Calculated properties

| formula | symmetry | case | measured | method | remark | result |
|---|---|---|---|---|---|---|
| Zr₈N₂O | C2/m, no. 12 | - | - | r2SCAN | - | DOS within ~0.4 eV of EF 0.564 states/eV per atom |
| LaAu₃In₄ | P4/mmm, no. 123 | neutral In self-interstitial (Inᵢ), 32 atoms/cell | - | HSE06 | - | DOS within ~0.4 eV of EF 0.299 states/eV per atom |
| Cr3Ir | Pm-3n | - | - | r2SCAN-L | - | DOS within ~0.4 eV of EF 1.425 states/eV per atom |
| Ba2ScPd4Sn3 | P-4m2 | neutral Pd-on-Sn antisite (5-fold site), 30-atom cell | - | PBEsol | - | DOS within ~0.4 eV of EF 0.666 states/eV per atom |
| CaPd2Sb | Pnma | Ba substituting for Ca, 1 in 8 | - | r2SCAN | - | DOS within ~0.4 eV of EF 0.305 states/eV per atom |
| YWO₄ | C2/c, no. 15 | neutral interstitial H (Hᵢ), 24 atoms/cell | - | HISS | - | DOS within ~0.4 eV of EF 0.175 states/eV per atom |
| WHfTiS₆ | P312, no. 149 | - | - | PBEsol+SOC | - | DOS within ~0.4 eV of EF 0.526 states/eV per atom; largest local magnetic moment (spin contribution) 0.525 μB; maximum magnitude of the site-projected orbital moment 0.055 μB; enthalpy of mixing ΔH_mix from the P3̄1m end members WTi₂S₆ and WHf₂S₆ 1.935 meV/atom |
| TaW4N5 | P-6m2 | neutral Ta-on-W antisite (site 2 of 2), 40-atom cell | - | PBEsol | - | DOS within ~0.4 eV of EF 0.426 states/eV per atom |
| RuCoNiAl | I-4m2 | neutral Ni-on-Ru antisite, 32-atom cell | - | r2SCAN | - | DOS within ~0.4 eV of EF 0.693 states/eV per atom; spin polarization near the Fermi level -37.61 %; total spin moment ms of the cell 28.12 μB; largest local magnetic moment (spin contribution) 1.977 μB |
| W₃Mo₁₃ | Amm2, no. 38 | - | - | HSE06 | - | DOS within ~0.4 eV of EF 0.445 states/eV per atom |
| Ta₃MoSi₂ | Fmm2, no. 42 | neutral interstitial H (Hᵢ), 36 atoms/cell | - | HSE06 | - | DOS within ~0.4 eV of EF 0.502 states/eV per atom |
| Heusler FeCo₂Ge | Fm3̄m, no. 225 | - | - | r2SCAN+rVV10 | - | DOS within ~0.4 eV of EF 0.238 states/eV per atom; largest local magnetic moment (spin contribution) 3.143 μB |
| BaSrMg₄ | F4̄3m, no. 216 | neutral Sr vacancy (V_Sr), 24 atoms/cell | - | r2SCAN+SOC | - | DOS within ~0.4 eV of EF 0.808 states/eV per atom |
| CrRh2Sn | I4/mmm | - | - | rMS-RPBEl | - | DOS within ~0.4 eV of EF 0.422 states/eV per atom; largest local magnetic moment (spin contribution) 2.936 μB |
| MnAu₂ | Pnma, no. 62 | - | MnAu2 (I4/mmm): ordered moment = 3.5 μB (for Mn) | HSE06 | - | DOS within ~0.4 eV of EF 0.300 states/eV per atom; largest local magnetic moment (spin contribution) 4.487 μB |
| Zr₂TiNb₂N₅ | I4mm, no. 107 | substitutional O on the N site (O_N) (next to 2 Nb and 4 Zr), on 1 of 25 sublattice sites | - | r2SCAN | - | DOS within ~0.4 eV of EF 0.326 states/eV per atom |
| Ag₃CuZn₁₂ | P4/mmm, no. 123 | substitutional Hg on the Ag site (Hg_Ag) (site 2 of 2), doped with 8.33% mercury | - | r2SCAN+rVV10 | - | DOS within ~0.4 eV of EF 0.246 states/eV per atom |
| FeCo₃Rh₄As₈ | Cm, no. 8 | - | - | PBEsol | - | DOS within ~0.4 eV of EF 0.502 states/eV per atom; enthalpy of mixing ΔH_mix from the Pmn21 end members CoRhAs₂ and FeRhAs₂ -3.137 meV/atom |
| CaAg₂Sn₂ | Fmmm, no. 69 | - | - | LDA | - | DOS within ~0.4 eV of EF 0.390 states/eV per atom |
| MoRh₂Al | P4/mmm, no. 123 | neutral interstitial O (Oᵢ), 32 atoms/cell | - | r2SCAN | - | DOS within ~0.4 eV of EF 0.428 states/eV per atom |
| Mn₄N | Pm3̄m, no. 221 | - | ordered moment = 3.9 μB (for Mn, corner Mn site) | PBEsol | - | DOS within ~0.4 eV of EF 0.940 states/eV per atom; spin polarization near the Fermi level 44.50 %; largest local magnetic moment (spin contribution) 3.065 μB |
| MgY₈S₄ | C2/m, no. 12 | - | - | SG4 | - | DOS within ~0.4 eV of EF 0.787 states/eV per atom |
| Ir₃Rh | P4/mmm, no. 123 | neutral Ir-on-Rh antisite defect (Ir_Rh), 32 atoms/cell | - | HSE06 | - | DOS within ~0.4 eV of EF 0.747 states/eV per atom |
| MgCd₃Ga₅ | Fmm2, no. 42 | - | - | vdW-DF3-opt2 | - | DOS within ~0.4 eV of EF 0.383 states/eV per atom; enthalpy of mixing ΔH_mix from the I4/mmm end members MgCd₈ and MgGa₈ 27.35 meV/atom |
| Hf₃ZrO | Pm3̄m, no. 221 | - | - | r2SCAN | - | DOS within ~0.4 eV of EF 0.680 states/eV per atom |
| Nb₅Ru₆Pt | Immm, no. 71 | - | - | HISS | - | DOS within ~0.4 eV of EF 0.390 states/eV per atom |
| CaTi₂O₄ | Cmcm, no. 63 | substitutional Ba on the Ca site (Ba_Ca), doped with 25% barium | - | LDA | - | DOS within ~0.4 eV of EF 0.442 states/eV per atom |
| La₂Pd₃Ge₅ | C2/c, no. 15 | - | - | PBEsol | - | DOS within ~0.4 eV of EF 0.342 states/eV per atom |
| 9R-BaRuO₃ | R3̄m, no. 166 | substitutional Bi on the Ru site (Bi_Ru) (site 1 of 2), on 1 of 6 sublattice sites | - | AM05 | - | DOS within ~0.4 eV of EF 0.571 states/eV per atom |
| Sc2Rh4ZnGe | C2/m | - | - | r2SCAN+SOC | doubtful: the average over energy may be far from the value at the Fermi level itself, and can even change the other way | DOS within ~0.4 eV of EF 0.238 states/eV per atom |
| V₃Al₂C | P4₁32, no. 213 | - | - | r2SCAN | - | DOS within ~0.4 eV of EF 0.490 states/eV per atom |
| Na₂Ba₆PN | P3̄m1, no. 164 | - | - | rSCAN | - | DOS within ~0.4 eV of EF 0.868 states/eV per atom |